{"compound": "MgCdGa", "space_group": "I-4m2", "method": "PBEsol", "DOS within ~0.2 eV of E_F [states/eV per atom]": 0.426, "Fermi-surface average of v_F [10⁵ m/s]": 11.21}
{"compound": "monoclinic sodium hydroxide", "space_group": "P21/m", "system": "+3% uniaxial strain along [010]", "method": "PET-OMAD-S (machine-learned potential)", "remark": "without LO-TO splitting", "maximum zone-center phonon frequency (no LO-TO splitting) [cm-1]": 3661}
{"compound": "LiGeTaO5", "space_group": "C2/c", "system": "+1.2% uniaxial strain along [010]", "method": "PBE", "electron effective mass [m0]": 1.03}
{"compound": "SrMn4O7", "space_group": "C2/c", "method": "PBE+U", "maximum local spin moment [Bohr magnetons]": 4.050}
{"compound": "TaCo2Ni", "space_group": "Pmm2", "method": "PBEsol", "net magnetic moment μ [μB per atom]": 0.55}
{"compound": "cubic LaAlO3", "space_group": "Pm-3m", "method": "PBE", "V/N [A^3/atom]": 11.1, "measured": "volume 11.11 Å³/atom (diffraction)"}
{"compound": "GeZr2O6", "space_group": "C2", "method": "PBE", "remark": "doubtful", "m_h* (harmonic average over directions) [m0]": 3.443}
{"compound": "Ga2NAs", "space_group": "P3m1", "method": "vdW-DF", "ΔE_f [eV/atom]": -0.14}
{"compound": "In2GaAs3", "space_group": "P3m1", "system": "on the lattice of In2GaP3", "method": "HSE06", "theoretical band gap [eV]": 0.79}
{"compound": "KBiTi2O6", "space_group": "Fm-3m", "system": "at 4 GPa", "method": "PBE+SOC", "remark": "doubtful", "electron effective mass [m0]": 0.34}
{"compound": "Mg3BiPAs2", "space_group": "P-6m2", "system": "at 1.5 GPa", "method": "PBEsol", "V/N [A^3/atom]": 28.2}
{"compound": "SiC", "space_group": "P63mc", "system": "+1.6% biaxial strain in the (0001) plane", "method": "Tersoff (force field)", "strain energy per atom [meV atom⁻¹]": 9.474, "⟨σ_∥⟩ (tension positive) [GPa]": 9.112}